Compound, Symmetry, System, Theory, Remark, Calculated electronic band gap [eV], expt.
CdPbSSe (11-20), "R3m, no. 160", t_film = 10.6 Å, PBE0@PBE, -, 3.04, -
PbCO3, -, "(010) film, about 8 Å thick, with Se for the outermost O", GGA-PBEsol, -, 1.73, -
hcp Pb, P63/mmc, -, GGA-PBE, -, 0.00, "Pb (Fm-3m): band gap = 0 eV (a metal, no gap)"
C15 LaRu2, Fd-3m, -, GGA-PBE, -, 0.00, "band gap = 0 eV (a metal, no gap)"
Mg2PCl (11-20), "P3m1, no. 156", t_film = 4.0 Å, HSE06@PBE, -, 2.57, -
ordered ZnS0.5Te0.5, "P3m1, no. 156", -, vdW-DF-C09, -, 0.40, ZnS0.5Te0.5 (alloy): band gap = 2.36 eV
VCrP2 (010), "Imm2, no. 44", t_film = 6.3 Å, WC, doubtful, 0.00, -
L12 GaFe3 (111), -, t_film = 8.3 Å, r²SCAN+rVV10, -, 0.00, -
K4AgAuBi2, C2/m, -, HSE06@PBE, -, 1.32, -
Se2S, "C2, no. 5", -, r²SCAN+D3(BJ), -, 1.16, -
InAlSc3N5, "Cm, no. 8", -, LDA, -, 1.09, -
BiAgS (010), "Pnma, no. 62", t_film = 4.4 Å, HSE, -, 0.86, -
diantimony trisulfide, "Pnma, no. 62", -, HSE06@PBE, -, 1.72, "band gap = 1.7 eV (orthorhombic, 300 K)"
HfSSe, "P3m1, no. 156", "ultrathin sheet, 5L", HSE06@PBE, -, 1.41, -
C54-titanium disilicide (010), -, t_film = 10.2 Å, RPBE, -, 0.00, "bulk TiSi2 (Fddd): band gap = 0 eV (a metal, no gap)"
Pd3TaTi2Si3, "Amm2, no. 38", -, LAK, -, 0.00, -
dibismuth tritelluride, "R-3m, no. 166", "ultrathin sheet, 3L", HSE06@PBE, -, 0.72, "Bi2Te3 (rhombohedral tetradymite, R-3m): band gap = 0.14 eV (film, 10 layers, 300 K, ARPES)"
tantalum monophosphide (110), "I4_1md, no. 109", t_film = 8.3 Å, HSEsol, "doubtful: the step to a band edge, which was taken from another method's bands, may not hold here", 0.29, "bulk TaP (I41md): band gap = 0 eV (metallic, no gap)"
Al2NiPt (100), "I4/mmm, no. 139", t_film = 6.2 Å, GGA-PBEsol, -, 0.00, -
InGaSe2, P-3m1, "sheet, 3 layers", r²SCAN+D3(BJ), -, 1.34, -
W3Ge2Si4, "Fmm2, no. 42", -, r²SCAN, -, 0.00, -
MoNbSe4, "Pmma, no. 51", "ultrathin sheet, 4L", r²SCAN+D3(BJ)-ATM, -, 0.00, -
4H-SiC, P63mc, "(10-10) surface, 5.4 Å film, hydrogen-capped", HSE06@PBE, -, 4.21, "bulk SiC (4H, P63mc): band gap = 3.23 eV (indirect)"
NbTaSc2O8, "P2, no. 3", -, rSCAN, -, 4.18, -